First-principles data

Formula & Symmetry & System & Functional & Remark & Result & expt. \\
\hline
Al$_5$InN$_6$ & Cm & under uniaxial strain of -1.5% in the [100] direction & GGA-PBEsol & - & theoretical E$_{gap}$ 2.54 eV & - \\
ordered W$_{0.5}$Mo$_{0.5}$O$_3$ & Amm2 & under uniaxial strain of +3% in the [010] direction & RPBE & doubtful & CBM effective mass 0.55 mₑ & - \\
SnNi$_3$PbS$_2$ & R$\bar{3}$m & (0001) plane strained biaxially by -1.2% & GGA-PBE & - & ε$_{zz}$ (z normal to the (0001) plane) 1.509 % & - \\
Al$_{10}$TiNb & R$\bar{3}$ & - & PET-OMAD-S (machine-learned potential) & - & lowest optical phonon frequency at Γ (imaginary shown as negative) 141.5 cm⁻¹ & - \\
face-centered cubic Cu & - & under uniaxial strain of +2.4% in the [111] direction & EAM (force field) & - & strain energy per atom 3.981 meV atom⁻¹; uniaxial tensile stress (negative in compression) 4.476 GPa & - \\
ordered Ta$_{0.5}$Nb$_{0.5}$N & Pc & - & GGA-PBE & - & theoretical E$_{gap}$ 0.52 eV & - \\
Sr3Ru2O7 & I4/mmm & -2.25% uniaxial strain along [110] & SevenNet-l3i5 (machine-learned potential) & - & atomic volume 13.5 Å^3/atom & unstrained Sr3Ru2O7 (I4/mmm): volume 12.96 Å³/atom (diffraction) \\
CdI$_2$ & - & two-dimensional crystal & GGA-PBE & - & mean in-plane stiffness (2D Young's modulus) 21.20 N/m & - \\
RuFeTe2Se2 & P2/m & +0.5% biaxial strain in the (100) plane & GGA-PBE & doubtful & lowest optical phonon frequency at Γ (imaginary shown as negative) 107.8 cm⁻¹ & - \\
ZnO & - & two-dimensional crystal & GGA-PBE & - & ionization potential 4.58 eV & - \\
ZnSiS$_3$ & R3c & - & GGA-PBE & - & E$_{form}$ -0.40 eV/atom & - \\
AlIn$_2$As$_2$Sb & Imm2 & under uniaxial strain of -2% in the [001] direction & GGA-PBEsol & - & cell length a 4.336 Å; b-axis lattice constant 4.364 Å; c lattice constant 17.93 Å; density 5.172 g/cm³; mean nearest-neighbour distance 2.596 Å; shortest Sb nearest-neighbour distance 2.645 Å & - \\